{"formula": "CsRbZn2Bi2", "sg": "P-3m1", "xc": "r2SCAN", "calculated band gap [eV]": 0.00}
{"formula": "HfPtSi", "sg": "P6_3mc", "xc": "HSE06", "density of states within about 0.2 eV of the Fermi level [states/eV per atom]": 0.168}
{"formula": "AgAuPt2Zr8", "sg": "I4/mmm", "case": "-0.8% (100) biaxial strain", "xc": "HSE06", "density of states within about 0.4 eV of the Fermi level [states/eV per atom]": 0.459, "energy relative to the unstrained cell [meV/atom]": 1.547, "mean in-plane stress, positive in tension [GPa]": -1.528}
{"formula": "CsNO3", "sg": "R32", "xc": "PBEsol", "calculated smallest direct gap [eV]": 3.282}
{"formula": "Al6Ga3Hf2Zr", "sg": "Fmmm", "xc": "HSE06", "longitudinal speed of sound in a polycrystal [km/s]": 5.973, "transverse speed of sound in a polycrystal [km/s]": 3.735, "elastic Debye temperature [K]": 473.7}
{"formula": "ordered In0.5Al0.25Ga0.25Se", "sg": "Cm", "xc": "HSE06", "volume [Å³/atom]": 28.3}
{"formula": "Al2CaSe4", "sg": "I422", "xc": "PET-OMAD-S (machine-learned potential)", "formation energy [eV/atom]": -1.17}
{"formula": "Ga4MgSr", "sg": "P-6m2", "xc": "r2SCAN", "lattice constant a [Å]": 4.386, "lattice constant c [Å]": 7.617, "density [g/cm³]": 5.114, "mean distance to the nearest neighbour [Å]": 2.733}
{"formula": "MoV3", "sg": "Immm", "xc": "LDA", "density of states within about 0.2 eV of the Fermi level [states/eV per atom]": 1.284, "mean Fermi velocity [10⁵ m/s]": 3.427}
{"formula": "Al2BiP", "sg": "I-42d", "case": "ε_[001] = +1.5%, uniaxial", "xc": "PET-OMat-S (machine-learned potential)", "energy relative to the unstrained cell [meV/atom]": 1.114, "uniaxial stress, positive in tension [GPa]": 0.896}
{"formula": "RaSrSTe", "sg": "R3m", "case": "+3% uniaxial strain along [0001]", "xc": "PBEsol", "energy relative to the unstrained cell [meV/atom]": 4.282, "uniaxial stress, positive in tension [GPa]": 1.354}
{"formula": "CoNa3O6Ti2", "sg": "C2/m", "xc": "LDA", "largest spin moment on one atom [μB]": 2.153}
{"formula": "ordered In0.5Al0.5BN2", "sg": "Pmm2", "xc": "PET-OMat-S (machine-learned potential)", "remark": "without LO-TO splitting", "highest zone-center phonon frequency [cm-1]": 894}
{"formula": "AgGaSe4Si", "sg": "I-4", "xc": "r2SCAN", "static dielectric constant": 9.2}
{"formula": "CMo2N3Ti2", "sg": "Imm2", "xc": "PBEsol", "volume [Å³/atom]": 9.7}
{"formula": "AgAs2Ga3Se2", "sg": "P-4m2", "xc": "LC-ωPBE", "calculated smallest direct gap [eV]": 5.712}
{"formula": "Ag3AuSe2", "sg": "R-3c", "xc": "MS-B86bl", "formation energy [eV/atom]": 0.01, "experiment": "Ag3AuSe2 (I4132): formation enthalpy -77.17 kJ/mol (powder, 298.15 K, EMF of solid-state galvanic cells)"}
{"formula": "C2N6SiY2", "sg": "C2/m", "xc": "PBE0", "calculated band gap [eV]": 4.34}
{"formula": "ordered RhBiSe0.75S0.25", "sg": "R3", "xc": "PBEsol", "remark": "doubtful", "mean electronic relative permittivity": 32.15, "long-wavelength refractive index (mean over directions)": 5.670}
{"formula": "YCd2SbO6", "sg": "R3", "xc": "r2SCAN", "remark": "without LO-TO splitting", "highest zone-center phonon frequency [cm-1]": 711}
{"formula": "NbTa2", "sg": "Fd-3m", "xc": "r2SCAN+D3(BJ)-ATM", "volume [Å³/atom]": 18.6}
{"formula": "Ca3Mg", "sg": "P-6m2", "xc": "r2SCAN", "lattice constant a [Å]": 3.844, "lattice constant c [Å]": 11.99, "density [g/cm³]": 1.564, "mean distance to the nearest neighbour [Å]": 3.601}
{"formula": "t-O2Zr", "case": "P = 20 GPa", "xc": "r2SCAN", "volume [Å³/atom]": 10.4, "experiment": "O2Zr (P42/nmc) at ambient pressure: volume 11.13 Å³/atom (diffraction)"}
{"formula": "CuNV3", "sg": "Pm-3m", "xc": "LDA", "formation energy [eV/atom]": -0.64}